Simulation summary

ZrFe₆Si₆ (Cmmm), [11̄00] axis strained uniaxially by +2.25% by GGA-PBE (remark: doubtful) → volume 13 Å³ per atom
MnSe₂O₆ (P2₁/c) by PET-OMat-S (machine-learned potential) → volume 15 Å³ per atom
TiMoN (C2) by GGA-PBE → volume 12 Å³ per atom
moissanite-6H (carborundum) by GGA-PBE → volume 10 Å³ per atom; vs measured: volume 10.36 Å³/atom (6-layer polytype, diffraction)
Ni2Cu2N (P4/mmm) by SevenNet-0 (machine-learned potential) → volume 11 Å³ per atom
LaScIn₆ (P4/mmm), +3.6% (001) biaxial strain by SevenNet-l3i5 (machine-learned potential) → volume 26 Å³ per atom
InGaAl₂O₆ (R3), [0001] axis strained uniaxially by -2.4% by GGA-PBEsol → volume 10 Å³ per atom
Cd₃STe₂ (Cm), P = 2 GPa by Stillinger-Weber (force field) → volume 29 Å³ per atom
Mg2Si (Fm-3m) by PET-MAD-S 1.6+D3(BJ) (machine-learned potential) → volume 21 Å³ per atom; vs measured: volume 21.34 Å³/atom (diffraction)
BiMn₂VO₇ (Cm), -2% (001) biaxial strain by MACE-MPA-0 (machine-learned potential) → volume 13 Å³ per atom
InGaSe₂ (R3m), -1.6% (0001) biaxial strain by PBE+D3(BJ) → volume 26 Å³ per atom
orthorhombic barium lead oxide, +0.8% (001) biaxial strain by GGA-PBE → volume 17 Å³ per atom; vs measured: unstrained BaPbO3 (Imma): volume 15.44 Å³/atom (diffraction)
ZrTi₇N₄ (Cm), -1% (001) biaxial strain by PET-OMat-S (machine-learned potential) → volume 13 Å³ per atom
Ga₃Al₂NAs₄ (R3m) by GFN1-xTB (tight binding) → volume 21 Å³ per atom
BiFeO3 (R3c), -1% biaxial strain in the (0001) plane by PET-OMat-S (machine-learned potential) (remark: not the ground state) → volume 13 Å³ per atom; vs measured: unstrained BiFeO3 (R3c): volume 12.40 Å³/atom (10 K, diffraction)
PdNiGeSi (Pmc21), +1.2% uniaxial strain along [100] by PET-OMat-S (machine-learned potential) → volume 14 Å³ per atom
GdY₄Zn₅ (P4/mmm) by PBE+U → volume 23 Å³ per atom
Ga₂NP (Pmn2₁) by GGA-PBEsol → volume 15 Å³ per atom
Sr₂ZrSnO₆ (I4/m), +0.75% (001) biaxial strain by r²SCAN → volume 14 Å³ per atom
TaNb₂N₃ (C2/m), P = 10 GPa by PET-OMat-S (machine-learned potential) → volume 11 Å³ per atom
Sr₂TiNbO₆ (P4/mmm), -3% (001) biaxial strain by GGA-PBE → volume 12 Å³ per atom
LaInGa (P-6m2) by GGA-PBEsol → volume 26 Å³ per atom
TiNiGeSi (Pm), -0.8% (001) biaxial strain by GGA-PBE → volume 14 Å³ per atom
MgLa₆Al (P4/mmm) by GGA-PBEsol → volume 30 Å³ per atom